DFT results

Within DFT (r2SCAN), BeCr2O4 (Fd-3m) is found to have a bulk elastic modulus of 213 GPa.
In experiments on Fe0.60Ni0.40 (alloy, Fm-3m), the bulk modulus is 129 GPa (paramagnetic-state modulus). Within DFT (PBEsol), Ni₂Fe₃ (C2/m) is found to have a bulk elastic modulus of 203 GPa.
CaLi₄F₆ (P4/mmm) was studied in DFT (r2SCAN), where its bulk elastic modulus equals 71 GPa.
Al₂MnLu (Cmcm) was studied in DFT (r2SCAN), where its bulk elastic modulus equals 85 GPa.
Within r2SCAN+U, Fe3GaO6 (Pna21) is found to have a bulk elastic modulus of 189 GPa.
Within r2SCAN+rVV10, ZnCuSiPSe₂ (I4̄2d) is found to have a bulk elastic modulus of 81 GPa.
When TiSnO3 (R-3) is measured, the bulk modulus is 23 GPa (synchrotron powder diffraction in a diamond anvil cell to 19 GPa). Within DFT (r2SCAN), ilmenite-type TiSnO3 (R-3) is found to have a bulk elastic modulus of 32 GPa.
W₂BaP₂Se₂ (Pmm2) was studied in r2SCAN+rVV10, where its bulk elastic modulus equals 78 GPa.
Within DFT (r2SCAN), Fe3Al2B2 (Cmmm) is found to have a bulk elastic modulus of 174 GPa.
CrFeAl10 (P312) was studied in DFT (r2SCAN), where its bulk elastic modulus equals 90 GPa.
Within DFT (r2SCAN), Os₂ScSb (Fm3̄m) is found to have a bulk elastic modulus of 222 GPa.
CoMn₂ (I4/mmm) was studied in DFT (r2SCAN), where its bulk elastic modulus equals 122 GPa.
Within r2SCAN+U, FeAlO3 (C2/m) is found to have a bulk elastic modulus of 169 GPa.
Rh₂Co (R3̄m) was studied in DFT (r2SCAN), where its bulk elastic modulus equals 255 GPa.
Within r2SCAN+U, SnMnO₄ (P2₁/c) is found to have a bulk elastic modulus of 216 GPa.
Mn₂₃W₆ (R3̄m) was studied in DFT (r2SCAN), where its bulk elastic modulus equals 118 GPa.